1. Ca2MgS3 [Immm]: GGA-PBEsol lowest Γ-point phonon frequency excluding acoustic modes (imaginary reported as negative) 108.2 1/cm
2. Al1 O6 Sr2 Zr1 [Fm-3m]: GGA-PBEsol volume 12 Å³ per atom
3. Cu1 Rh1 Sc1 Zr1 [F-43m], (001) biaxial strain, ε∥ = +2.25%, ε⊥ = 0: LDA+SOC density of states within about 0.2 eV of the Fermi energy 0.810 states/eV per atom, mean carrier speed at the Fermi energy 3.630 10⁵ m/s
4. Pd1 Sb1 Sr1 [P-6m2]: r²SCAN-L formation energy per atom -1.0 eV atom⁻¹
5. As1 Cu1 Na1 O4 [I-4]: HSE formation energy per atom -1.3 eV atom⁻¹
6. As1 O1 Sc1 Zn1 [P4/nmm]: r²SCAN volume 16 Å³ per atom
7. Al3 Ga1 P1 Sb3 [R3m]: GGA-PBEsol formation energy per atom -0.2 eV atom⁻¹
8. Cd2Zn5S4Se3 [R3m]: Stillinger-Weber (force field) G_VRH 34.18 GPa, E_Hill 88.83 GPa, elastic constant C11 120.1 GPa, elastic constant C12 51.43 GPa, elastic constant C13 48.12 GPa, elastic constant C33 129.2 GPa
9. Al1 As2 Ga4 P3 [R3m]: r²SCAN volume 21 Å³ per atom
10. Hg4 S4 Te1 Zn1 [I-4]: GGA-PBEsol formation energy per atom -0.3 eV atom⁻¹
11. Y2Si3Ge [C2221]: PET-OMAD-S (machine-learned potential) bulk elastic modulus 82 GPa
12. Rb2K2BeP2 [R-3m]: PET-OMAD-S (machine-learned potential) bulk elastic modulus 17 GPa
13. Ge1 Mg1 Se2 [P6_3mc], using the MgGeS2 cell parameters: DSH calculated band gap 1.6 eV
14. orthorhombic tridymite (silica) [C222_1]: non-SCC DFTB (tight binding) volume 14 Å³ per atom [experimental value: volume 15.08 Å³/atom (diffraction)]
15. Nb5 Ni1 [P4/mmm]: HSE volume 17 Å³ per atom [experimental value: Nb5 Ni1 (Fd-3m): volume 16.44 Å³/atom (diffraction)]
16. Cu2 Sb1 Sn1 [R-3m]: AM05 calculated band gap 0.0 eV
17. Mg2 Pb1 Sb4 Si1 [I-4], (001) in-plane biaxial strain of -0.8%: optB88-vdW strain energy 0.616 meV per atom, average in-plane stress (σxx + σyy)/2 (tensile > 0) -0.362 GPa
18. magnesium germanium nitride [P3m1]: PET-OMAD-S (machine-learned potential) (remark: without LO-TO splitting) top zone-centre optical mode 816 1/cm
19. Heusler ScCo2Sn, under 5 GPa: r²SCAN volume 14 Å³ per atom [experimental value: ScCo2Sn (Fm-3m) at ambient pressure: volume 14.81 Å³/atom (diffraction)]
20. La4 N3 [Pm-3m], using the Y4N3 cell parameters: LAK density of states within about 0.2 eV of the Fermi energy 0.302 states/eV per atom
21. scandium(III) selenide [R-3]: GGA-PBEsol elastic constant C13 31.58 GPa, elastic constant C33 90.98 GPa, elastic constant C44 32.98 GPa, Poisson's ratio (Voigt–Reuss–Hill average) 0.240, speed of sound (longitudinal, polycrystalline) 4.561 km/s, shear sound speed (polycrystalline) 2.669 km/s
22. AlAsO4 [Fd-3m]: HSE (remark: doubtful: two programs disagree under PBEsol) calculated band gap 4.9 eV
23. Pb4MgS5 [R-3m]: PET-MAD-S 1.6 (machine-learned potential) bulk elastic modulus 59 GPa
24. Al3 B4 N7 [R3m]: HSE calculated band gap 4.4 eV
25. Ca5 Pd1 [P-62m]: SCAN+rVV10 density of states within about 0.2 eV of the Fermi energy 0.797 states/eV per atom
26. monoclinic nickel diphosphide [C2/c]: PET-OMat-S (machine-learned potential) lowest Γ-point phonon frequency excluding acoustic modes (imaginary reported as negative) 115.2 1/cm, lattice thermal conductivity (κxx + κyy + κzz)/3 at 300 K 30.44 W m⁻¹ K⁻¹, lattice thermal conductivity (κxx + κyy + κzz)/3 at 300 K with one isotope per element 31.47 W m⁻¹ K⁻¹
27. Cs2 Na1 Ta1 Te4 [I-42m]: HSE calculated band gap 2.1 eV
28. A15 tungsten, (001) in-plane biaxial strain of +0.75%: spline MEAM (force field) volume 16 Å³ per atom [experimental value: unstrained W (Pm-3n): volume 16.42 Å³/atom (diffraction)]
29. stannite-type copper cadmium tin sulfide: PET-OMAD-S (machine-learned potential) volume 21 Å³ per atom
30. PtCd5 [Cmmm]: HSE volume 20 Å³ per atom
31. F6 Fe1 In1 Pb1 [P3m1]: r²SCAN net magnetic moment μ 0.6 μ_B/atom
32. Al1 Ga2 Pd2 [P-3m1]: DFT-LDA calculated band gap 0.0 eV